Computed values

At the HSE06 level, ordered HgS₀.₄Se₀.₂Te₀.₄ (R3m, no. 160) shows a volume of 30.3 Å³/atom.

At the OFR2 level, Nb₃In (Pm3̄n, no. 223) shows a volume of 18.3 Å³/atom. Measurements on Nb3In (Pm-3n) find a volume of 18.64 Å³/atom (diffraction).

At the PBEsol level, SrI₂ (P6̄2m, no. 189) shows a volume of 36.3 Å³/atom. As measured, SrI2 (Pbca) has a volume of 41.45 Å³/atom (diffraction).

According to r2SCAN-L, Sc3InO (Pm-3m) has a volume of 17.5 Å³/atom.

According to PBEsol, MgO (P4₂/mnm, no. 136) has a volume of 12.4 Å³/atom. In the lab, MgO (Fm-3m) shows a volume of 9.44 Å³/atom (diffraction).

At the PBEsol level, ordered InGa₀.₅Al₀.₅Sb₀.₅As₂.₅ (Cm, no. 8) (under uniaxial strain of +4.5% in the [001] direction) shows a volume of 26.7 Å³/atom.

At the r2SCAN level, ordered Pd₂Si₀.₂₅Ge₀.₇₅ (I4mm, no. 107) shows a volume of 15.3 Å³/atom.

According to HSE06, ordered In₁.₅Ga₀.₅SSe₂ (P1, no. 1) has a volume of 28.2 Å³/atom.

At the PBEsol level, C40 WSi₂ shows a volume of 13.3 Å³/atom. In the lab, WSi2 (I4/mmm) shows a volume of 13.48 Å³/atom (diffraction).

According to PET-OMAD-S (machine-learned potential), Al₇As₂Sb₅ (R3m, no. 160) (under uniaxial strain of -2% in the [112̄0] direction) has a volume of 27.0 Å³/atom.

At the rVV10 level, SnGe2Br6 (C2/m) shows a volume of 31.6 Å³/atom.

At the PET-MAD-S 1.6+D3(BJ) (machine-learned potential) level, ordered Cd₀.₇₅Mg₀.₂₅S₀.₂₅Te₀.₇₅ (P3m1, no. 156) shows a volume of 31.6 Å³/atom.

According to r2SCAN+D3(BJ)-ATM, ordered NaBeAs₀.₅P₀.₅ (Imma, no. 74) has a volume of 16.1 Å³/atom.

According to r2SCAN, Ag₂CdVS₂Te₂ (Fmm2, no. 42) has a volume of 26.8 Å³/atom.

At the r2SCAN level, ordered W₀.₇₅Mo₀.₂₅Ta₂ (Immm, no. 71) shows a volume of 17.2 Å³/atom.

According to PBEsol, GaBP₂ (P4̄m2, no. 115) (under uniaxial strain of -1.6% in the [100] direction) has a volume of 15.3 Å³/atom.

At the r2SCAN+D3(BJ) level, Sb3AsO4F4 (P1) shows a volume of 17.0 Å³/atom.

At the MACE-MPA-0 (machine-learned potential) level, Cu₃Ni₄Ge₂ (P3̄m1, no. 164) shows a volume of 11.8 Å³/atom.

According to HSE06, ordered In₀.₇₅Al₀.₂₅P (R3m, no. 160) has a volume of 24.3 Å³/atom.

According to PBEsol, MoRu₃Al₂ (P4/mmm, no. 123) has a volume of 13.6 Å³/atom.

At the PBEsol level, CsYS₂ (P6₃/mmc, no. 194) shows a volume of 27.9 Å³/atom.

At the r2SCAN+SOC level, Cd₃SnS₄ (I4̄2m, no. 121) shows a volume of 27.3 Å³/atom.

According to optB88-vdW, CaMn₂O₈ (P3̄m1, no. 164) has a volume of 14.4 Å³/atom.

According to HSE06, NiAu₂Zn (I4̄m2, no. 119) has a volume of 14.9 Å³/atom.

At the r2SCAN+D3(BJ) level, ordered In₀.₆Al₀.₄P₀.₆Sb₀.₄ (R3m, no. 160) shows a volume of 26.7 Å³/atom.

At the PET-MAD-S 1.6 (machine-learned potential) level, InCdGaF₆ (P312, no. 149) (+2.4% (0001) biaxial strain) shows a volume of 17.3 Å³/atom.

At the PBEsol level, ordered Sn₀.₅Ge₀.₅ (Cm, no. 8) (remark: doubtful: it relaxed to a cell whose proportions differ from the given one's by over 8%) shows a volume of 28.5 Å³/atom.

According to PBEsol, Cs₂OsO₂Br₄ (C2/m, no. 12) has a volume of 31.8 Å³/atom.

According to LDA, half-Heusler ZrRuSb has a volume of 20.2 Å³/atom.

According to SevenNet-l3i5 (machine-learned potential), Ti₄C₂PS (P6̄m2, no. 187) has a volume of 12.5 Å³/atom.

At the revTPSS level, Ba₂ZnH₆ (P3̄m1, no. 164) shows a volume of 13.1 Å³/atom.

According to LDA, FeMn3B2 (Fmm2) (+2% biaxial strain in the (001) plane) has a volume of 8.4 Å³/atom.